Simulation summary

| Crystal | Symmetry | Case | Theory | Remark | Result | expt. |
|---|---|---|---|---|---|---|
| Zr6NbBi | No. 38 | - | GGA-PBEsol | - | formation enthalpy -0.07 eV atom⁻¹ | - |
| Rb4KF5 | No. 87 | (001) face, 11.1 Å thick film | SCAN+rVV10 | - | electron affinity χ 0.42 eV | - |
| Cd2HgZn3Te6 | Pm | neutral Te vacancy (site 6 of 6), 24-atom cell, from the pure elements | r2SCAN meta-GGA | - | formation enthalpy 1.91 eV | - |
| K3Na3Bi2 | P3m1 | - | HSE06 hybrid DFT | - | atomic volume 37.7 Å^3/atom | - |
| Cs4BeP2 | No. 166 | (10-10) face, 5.2 Å thick film | r2SCAN meta-GGA | - | surface energy σ 0.24 J/m2 | - |
| Mg14CrGa | No. 187 | neutral Ga self-interstitial, 32-atom supercell, elemental reference states | r2SCAN meta-GGA | doubtful: it includes the strain energy of another functional's geometry | formation enthalpy 1.42 eV | - |
| BeCd4Te5 | No. 44 | neutral Cd vacancy (site 2 of 2), calculated in a cell of 30 atoms | r2SCAN meta-GGA | - | calculated largest energy gap near the Fermi level 1.498 eV; calculated gap between the highest occupied and lowest unoccupied levels 0.000 eV | - |
| Pt5Cu | No. 123 | neutral Cu vacancy, calculated in a cell of 24 atoms | r2SCAN+D3(BJ) | - | density of states within about 0.4 eV of the Fermi energy 1.324 states/eV per atom | - |
| karrooite (MgTi2O5) | Cmcm | - | r2SCAN0 | - | calculated largest energy gap near the Fermi level 5.648 eV; calculated gap between the highest occupied and lowest unoccupied levels 5.648 eV | band gap = 3.6 eV (298 K) |
| chalcopyrite cadmium germanium phosphide | No. 122 | - | SevenNet-0 (machine-learned potential) | - | single-crystal elastic constant C44 25.38 GPa; Poisson's ratio from the Hill-averaged bulk and shear moduli 0.348; speed of sound (longitudinal, polycrystalline) 4.470 km s⁻¹; shear sound speed (polycrystalline) 2.156 km s⁻¹; elastic-constant Debye temperature TD 253.0 K | Debye temperature = 340 K |
| Sc2Pd2Ag | No. 127 | (100) face, 3.7 Å thick film | SOGGA | doubtful | density of states within about 0.2 eV of the Fermi energy 0.832 states/eV per atom | - |
| Pt2Ni3 | No. 139 | Ga incorporated on the Pt sublattice, site fraction 1/10 | HSE06 hybrid DFT | doubtful: the cells may be in different spin or electronic states, so their differences needn't come from the stated change | substitution energy -1.98 eV | - |
| CaNi3Sb2 | No. 12 | (100) face, 21.3 Å thick film | TASK | - | vacuum work function 3.58 eV | - |
| Ti3Ru8Al5 | No. 107 | Ge incorporated on the Al sublattice (site 1 of 5), site fraction 1/10 | PET-OMAD-S (machine-learned potential) | - | substitution energy -0.01 eV | - |
| Pd2AgCu3 | No. 123 | (101) face, 8.5 Å thick film | HSE06 hybrid DFT | - | vacuum work function 4.35 eV | - |
| Co3Pd2Ni3 | No. 160 | (11-20) face, 3.8 Å thick film | r2SCAN+rVV10 | - | net magnetic moment μ 1.18 Bohr magnetons per atom | - |
| KSrCaBiO5 | No. 44 | - | MACE-MPA-0 (machine-learned potential) | - | maximum zone-centre vibrational frequency of the computational cell 607.6 cm⁻¹ | - |
| Sn4SiGe5 | Cm | neutral Si-on-Sn antisite (site 2 of 4), 30-atom cell, from the pure elements | SevenNet-l3i5 (machine-learned potential) | - | formation enthalpy 0.03 eV | - |
| gadolinium monosilicide | No. 62 | (010) face, 3.8 Å thick film | HSE06 hybrid DFT | - | net magnetic moment μ 3.50 Bohr magnetons per atom | - |
| Pb2Sn2TeS3 | No. 123 | - | SevenNet-0 (machine-learned potential) | doubtful: the cell and its end members may not have kept one structure | alloy formation enthalpy from the P4/mmm parent compounds PbSnS2 and PbSnTe2 71.59 meV atom⁻¹ | - |
| Th2NSbO | No. 119 | - | SCAN+rVV10 | doubtful: it includes the strain energy of another functional's geometry | formation enthalpy -2.45 eV atom⁻¹ | - |
| TiW7 | No. 123 | vanadium incorporated on the Ti sublattice, site fraction 1/4 | GGA-PBEsol | - | density of states within about 0.4 eV of the Fermi energy 0.421 states/eV per atom | - |
| MgHfRh4Zn2 | No. 123 | - | r2SCAN meta-GGA | - | a 4.341 Å; cell length c 6.155 Å | - |
| Sr2O5I | C2 | (100) surface, 9.1 Å film | GGA-PBEsol | - | calculated band gap Eg 0.00 eV | - |
| Pb4SnSTe4 | No. 8 | As incorporated on the Te sublattice (site 4 of 4), site fraction 1/12 | r2SCAN+rVV10+SOC | - | substitution energy 0.88 eV | - |
| Co5PtAl6 | No. 65 | neutral Co vacancy (site 2 of 3), calculated in a cell of 36 atoms | EV93 | - | density of states within about 0.4 eV of the Fermi energy 0.478 states/eV per atom; spin polarization P close to the Fermi level 11.84 %; net spin magnetisation per cell 1.536 μB; largest local spin magnetic moment μ_spin 0.337 μB | - |
| Sc6Sb2P | No. 189 | neutral Sc self-interstitial, 27-atom supercell, elemental reference states | WC | doubtful: it includes the strain energy of another functional's geometry | formation enthalpy 2.84 eV | - |
| TiAg4 | No. 12 | W incorporated on the Ti sublattice, site fraction 1/6 | GGA-PBEsol | - | density of states within about 0.4 eV of the Fermi energy 0.816 states/eV per atom | - |
| Ti3Ir | Fm-3m | - | PET-OMAD-S (machine-learned potential) | - | formation enthalpy -0.51 eV atom⁻¹ | - |
| IrPt2S6 | No. 12 | 2D sheet, 2L | HSE06+D3(BJ) | - | vacuum work function 6.57 eV | - |
| PtNi2Si4 | No. 166 | (11-20) face, 9.2 Å thick film | SCAN+rVV10 | doubtful: it includes the strain energy of another functional's geometry | surface energy σ 1.90 J/m2 | - |
| Mg2CdZnO4 | I-42m | (100) surface, 11.8 Å film | r2SCAN+D3(BJ)-ATM | - | E_vac − E_VBM 6.25 eV | - |